Calculated properties

CaAl4O7 [C2/c] / r²SCAN+D4 / calculated least direct gap 4.82 eV
CaZn2 [Imma] / BLYP / volume 23.2 Å³ per atom
Pd(IO3)2 [Pbca], on the r2SCAN+rVV10 structure / HSE06 / calculated least direct gap 3.02 eV
CsLaP4O12 [P21] / optB88-vdW / calculated band gap 5.22 eV
K2Mo3O10 (potassium trimolybdate) [C2/c] / r2SCAN / cohesive energy 5.34 eV per atom
pseudowollastonite-type strontium metasilicate / PET-OMATPES (a learned potential that was trained on r²SCAN), at its own relaxed structure and not DFT's / volume 14.9 Å³ per atom [experiment: volume = 14.87 Å³/atom (293 K, diffraction)]
cubic Laves phase LuAl2 / optB86b-vdW / volume 19.1 Å³ per atom
Na2Be4(B2O5)(BO3)2 [P1] / r²SCAN0 / calculated band gap 7.98 eV
CdCl2-type nickel chloride [R-3m] / r²SCAN+D4, with HSE06's ε∞ / static dielectric constant 5.2
zinc-blende BP [F-43m], on the r2SCAN structure / HSE06 / calculated band gap 1.97 eV [experiment: band gap = 2.1 eV]
K3Ta2AsS11 [Cc] / HSE06, corrected for spin-orbit coupling / calculated least direct gap 2.87 eV [experiment: optical gap = 2.21 eV (powder, electronic absorption spectroscopy)]
rutile chromium dioxide [P4_2/mnm] / B3LYP / Debye temperature 819 K
CuFeS2 [I-42d] / BEEF-vdW / calculated band gap 0.13 eV [experiment: band gap = 0.53 eV]
LaB6 (lanthanum hexaboride) [Pm-3m] / rev-vdW-DF2 / volume 10.2 Å³ per atom [experiment: volume = 10.26 Å³/atom (diffraction)]
cubic perovskite potassium magnesium fluoride / RPBE (remark: of the electrons alone, at long wavelengths) / refractive index 1.42 / birefringence 0.000 [experiment: refractive index = 1.404 (at 632.8 nm)]
zirconium tin sulfide (ZrSnS3) [Pnma] / PBE+D3 (remark: the highest of several in any direction) / LO phonon at Γ 335 cm⁻¹
K4Ge(P2S6)2 [C2/c] / optB88-vdW / lattice constant a 11.990 Å / lattice constant b 7.765 Å / lattice constant c 23.340 Å / cell angle β 99.55 degrees
bcc iron / BLYP / net magnetic moment 2.22 μB per atom [experiment: saturation moment per atom = 2.219 μB (bcc, extrapolated to 0 K)]
trigonal Te [P3121] / HSE06+D3 / volume 31.6 Å³ per atom [experiment: volume = 33.94 Å³/atom (diffraction)]
intermetallic CeRhIn5 [P4/mmm] / vdW-DF2 / formation energy -0.36 eV per atom
green phase BaTm2CuO5 / HSE06 / volume 13.2 Å³ per atom [experiment: volume = 13.39 Å³/atom (diffraction)]
double perovskite strontium yttrium niobate / PBEsol / volume 13.8 Å³ per atom [experiment: volume = 14.05 Å³/atom (293 K, diffraction)]
ErPt2 [Fd-3m] / PBEsol / formation energy -1.12 eV per atom [experiment: formation enthalpy = -323.3 kJ/mol (powder, direct synthesis calorimetry)]
tetragonal sodium borohydride [P4_2/nmc] / HSEsol / isotropic shear modulus 12.0 GPa / isotropic Young's modulus 30.4 GPa / isotropic Poisson's ratio 0.273
NaI (sodium iodide) [Fm-3m] / revPBE / lattice constant a 6.683 Å [experiment: a = 6.47 Å (298 K)]
c-boron nitride / PBE0 / highest phonon at Γ with LO-TO splitting 1333 cm⁻¹ / LO phonon at Γ 1333 cm⁻¹ [experiment: zone-centre LO phonon = 1305 cm⁻¹ (cubic, zero-pressure intercept of linear pressure fit, Raman spectroscopy)]
cerium rhodium arsenide (CeRhAs) [Pnma] / r2SCAN / elastic constant C33 210 GPa / elastic constant C44 28.3 GPa / elastic constant C66 38.1 GPa
Pd (palladium) [Fm-3m] / HSE06+D3 / lattice constant a 3.846 Å [experiment: a = 3.891 Å]
Mg7Si4O14(OH)2 [C2] / vdW-DF2 / formation energy -2.85 eV per atom
FeB-type MnB [Pnma] / revPBE+D3 / lattice constant a 5.372 Å / lattice constant b 2.953 Å / lattice constant c 4.070 Å [experiment: a = 5.56, b = 2.977, c = 4.145 Å (diffraction, on the paper's own axes)]
BaTi4O9 (barium tetratitanate) [Pmmn] / PBE0 / calculated band gap 5.25 eV [experiment: band gap = 3.7 eV]
CaC2-type lutetium dicarbide / r²SCANh / lattice constant a 3.565 Å / lattice constant c 6.017 Å [experiment: a = 3.563, c = 5.964 Å (CaC2 type, 297 K, neutron diffraction)]